Simulation summary

Task: estimate the r2SCAN result for Cd2Zn2S3Se (P3m1).
Answer: K0 64 GPa

Task: estimate the PBEsol result for Pb2HfTiO6 (Pmm2).
Answer: formation energy per atom -2.55 eV atom⁻¹

Task: estimate the vdW-DF-cx result for Cd2TeSe (Cm) (-1.5% uniaxial strain along [010]).
Answer: cell volume per atom 31.0 Å^3/atom

Q: What does PBE give for BaHf2O6Sr (Fm-3m, #225)?
A: The effective mass of electrons is 0.49 mₑ.

Q: What does AM05 give for Co4GeSi (P-6m2, #187)?
A: The theoretical VBM–CBM gap is 0.00 eV.

Q: What does RPBE+D3 give for 4H-CSi?
A: The minimum optical phonon frequency ω_min at the Γ point (imaginary modes negative) is 191.5 cm-1.

Measurements on CrSi2 (P6422) find a volume of 12.02 Å³/atom (diffraction).
Task: estimate the MACE-MPA-0 (machine-learned potential) result for CrSi2 (P6_422, #181).
Answer: cell volume per atom 11.9 Å^3/atom

Task: estimate the revPBE result for ClHV4 (P-1, #2).
Answer: cell volume per atom 12.4 Å^3/atom

Task: estimate the PET-MAD-S 1.6 (machine-learned potential) result for CsCl-type AgLu.
Answer: polycrystalline longitudinal elastic wave velocity vl 3.289 km/s, transverse elastic wave velocity in the polycrystal 1.686 km/s and elastic Debye temperature θD 201.2 K

In the lab, LiZn (Fd-3m) at ambient pressure shows a volume of 15.14 Å³/atom (diffraction).
Q: What does AM05 give for LiZn (R-3m, #166) (under 1.5 GPa)?
A: The cell volume per atom is 13.4 Å^3/atom.

Q: What does PBEsol give for CoPd (R-3m, #166) ((10-10) in-plane biaxial strain of +1.5%)?
A: The out-of-plane strain normal to (10-10) is -1.214 %.

Q: What does r2SCAN give for TaCl4 (P4/mcc) (remark: doubtful)?
A: The near-Fermi-level density of states (DOS, window half-width ≈ 0.4 eV) is 0.077 states/eV per atom.

Task: estimate the PBEsol result for AgCo2Cu (P2/m, #10) ((001) in-plane biaxial strain of +2.25%).
Answer: near-Fermi-level density of states (DOS, window half-width ≈ 0.2 eV) 1.102 states/eV per atom, average Fermi velocity 2.842 10⁵ m/s, spin polarisation near the Fermi level -71.40 %, max. atomic spin moment ms 1.700 μ_B and direction-averaged in-plane stress σip (positive for tension) 7.530 GPa

Q: What does GFN1-xTB (tight binding) give for AlAsInP (R3m, #160) (under biaxial strain of +3% in the (0001) plane, other dimensions fixed)?
A: The E_strain is 17.87 meV/atom and the direction-averaged in-plane stress σip (positive for tension) is 3.789 GPa.

Q: What does PBEsol give for Nb3WNi4Si4 (Pm)?
A: The cell volume per atom is 13.0 Å^3/atom.

Task: estimate the LDA result for GeSi2C2 (R3m) (at 1.5 GPa).
Answer: near-Fermi-level density of states (DOS, window half-width ≈ 0.2 eV) 0.223 states/eV per atom

Experimentally, ZnIn2Se4 (I-4) has a volume of 26.60 Å³/atom (diffraction).
Q: What does r2SCAN give for ZnIn2Se4 (Aem2)?
A: The cell volume per atom is 27.5 Å^3/atom.

Q: What does r2SCAN give for Cd5Hg3Te8 (Pm, #6) (ordered Pm structure with 50% unlike-atom pairs)?
A: The energy difference ΔE with respect to the Pm arrangement having 33% dissimilar-atom pairs is 0.773 meV/atom.

Task: estimate the PBE result for AlFe3O6 (R3, #146) (+1.6% uniaxial deformation along [0001]).
Answer: average lateral strain -0.399 %

Task: estimate the PBE result for C2Cr4PPd (I4/mcm, #140).
Answer: theoretical Eg sampled on the k-grid (possibly larger than the full-zone gap, set to 0 when less than 0.1 eV) 0.00 eV

In experiments on Si (Fd-3m), the bulk modulus is 100 GPa (cubic).
Q: What does PBE give for diamond cubic Si (Fd-3m)?
A: The K0 is 89 GPa.

Task: estimate the PBE result for NiRu (P4/mmm, #123).
Answer: mass density 10.70 g/cc, ⟨dNN⟩ 2.597 Å, cell parameter a 2.597 Å, unit-cell parameter c 3.675 Å and mean distance d_avg of the 12 nearest atoms from the Ru site 2.598 Å

Task: estimate the PBE+D3(BJ) result for Mo2ReS8W (P3m1, #156).
Answer: cell parameter a 3.149 Å, unit-cell parameter c 24.02 Å, mass density 6.592 g/cc, ⟨dNN⟩ 2.400 Å, d_min(Mo–first shell) 2.399 Å and distance from molybdenum to the furthest atom in its first coordination sphere 2.401 Å

Task: estimate the rev-vdW-DF2 result for Ge4SSe3 (Pm, #6) (under 1 GPa) (remark: doubtful).
Answer: harmonic mean of the directional hole effective masses 0.425 mₑ